Computed values

ordered BaZr0.5Ti0.5O3 in Fm-3m, +0.8% biaxial strain in the (110) plane | HSE | theoretical band-gap energy 3.83 eV [lab value: unstrained BaZr0.5Ti0.5O3 (alloy, Pm-3m): band gap = 3.3 eV (diffuse reflectance)]